Simulation summary

LDA run on rhombohedral MgCo2BiO6 (R3, rhombohedral), at 16 GPa finished: calculated VBM–CBM gap = 0.00 eV
GGA-PBEsol run on tetragonal Ba2Pt2Au2BiAsP2 (P4mm, tetragonal) finished: calculated VBM–CBM gap = 0.00 eV
r2SCAN+rVV10 run on NbMoSi2C4 (P3m1), P3m1 order with 30% unlike pairs finished: calculated VBM–CBM gap = 0.00 eV
GGA-PBEsol run on monoclinic Ag2BiTlSe4 (C2/m, monoclinic) finished: V/N = 23.1 Å³ per atom
HSE06+D3 run on C7H6N2 (P21), at 1.5 GPa finished: lattice parameter a = 7.189 angstrom, b-axis length = 5.544 angstrom, c = 7.470 angstrom, mass per unit volume = 1.505 g/cm3, mean nearest-neighbor separation = 1.129 angstrom, distance from nitrogen to the closest atom in its first coordination shell = 1.028 angstrom
r²SCAN run on monoclinic NaSbS2, starting from the C2/c structure finished: V/N = 24.1 Å³ per atom [experimental value: NaSbS2 (P-1): volume = 23.95 Å³/atom (diffraction)]
GGA-PBEsol run on orthorhombic tridymite (SiO2) (C222_1, orthorhombic), (010)-plane biaxial strain: +2.4%, cell clamped out of plane finished: calculated minimum direct band gap = 5.568 eV [experimental value: unstrained SiO2 (P42/mnm): optical gap = 8.75 eV (single crystal, 290 K, optical absorption threshold)]
HSE06 run on MnCo2Mg3 (P4/mmm), on the lattice of MnCo2Tl3 finished: calculated VBM–CBM gap = 0.00 eV
SG4 run on tetragonal Y3Pd2Mg (P4/mmm, tetragonal) finished: D(E) averaged from about 0.2 eV below to about 0.2 eV above E_F = 0.691 states/eV per atom
GGA-PBEsol run on tetragonal ordered AlTe0.5S0.5 (P4/mmm, tetragonal) finished: V/N = 21.0 Å³ per atom
GGA-PBEsol run on tetragonal MnFe4Al3 (P4/mmm, tetragonal), -2% [001] uniaxial strain finished: V/N = 11.1 Å³ per atom
HSE06+D3 run on monoclinic C4H3N3 (Pc, monoclinic), +3% [001] uniaxial strain finished: lattice parameter a = 5.611 angstrom, b-axis length = 3.787 angstrom, c = 10.45 angstrom, mass per unit volume = 1.407 g/cm3, mean nearest-neighbor separation = 1.136 angstrom, distance from hydrogen to the closest atom in its first coordination shell = 1.024 angstrom [experimental value: C4H3N3 (Pc): a = 5.723, b = 3.696, c = 10.244 Å (158 K, on the paper's own axes)]
rev-vdW-DF2 run on monoclinic ordered Ta0.25Nb0.75N (C2/m, monoclinic) finished: D(E) averaged from about 0.4 eV below to about 0.4 eV above E_F = 0.204 states/eV per atom
GGA-PBEsol run on tetragonal Sc5In4Ge (P4/mmm, tetragonal) finished: V/N = 20.9 Å³ per atom
HSE06 run on Nb2MoO8 (Cmm2) finished: lattice parameter a = 3.759 angstrom, b-axis length = 20.48 angstrom, c = 3.954 angstrom, mass per unit volume = 4.471 g/cm3, longest Nb–neighbour distance in the first coordination sphere = 2.208 angstrom
MACE-MPA-0 (machine-learned potential) run on tetragonal Zn3FeS4 (I-42m, tetragonal) finished: V/N = 20.0 Å³ per atom
WC run on orthorhombic CdZrF6 (Cmme, orthorhombic) finished: electron effective mass m* = 0.66 mₑ
LDA run on CaYSe2 (R-3m), +1.5% biaxial strain in the (0001) plane finished: V/N = 23.5 Å³ per atom
LDA run on rhombohedral MgCdScN (R3m, rhombohedral) (remark: doubtful: it includes the strain energy of another functional's geometry) finished: total-energy difference E − E(ordered P2/m) = -191.9 meV/atom
rMS-RPBEl run on monoclinic ordered PtS1.5Te0.5 (C2/m, monoclinic) (remark: doubtful: it includes the strain energy of another functional's geometry) finished: formation enthalpy = -0.26 eV per atom
r²SCAN run on trigonal Mg3SSe2 (P3m1, trigonal) finished: formation enthalpy = -1.53 eV per atom
r2SCAN0 run on K2Ag2TiS4 (P1) finished: calculated VBM–CBM gap = 2.02 eV
LDA run on hexagonal Hf3Pt2NiAl3 (P-62m, hexagonal), +0.8% [0001] uniaxial strain finished: D(E) averaged from about 0.2 eV below to about 0.2 eV above E_F = 0.288 states/eV per atom, E(ε) − E(0) = 0.465 meV/atom, tension-positive uniaxial stress = 0.872 GPa
GGA-PBEsol run on cubic InCoSb (F-43m, cubic) finished: bulk elastic modulus = 107 GPa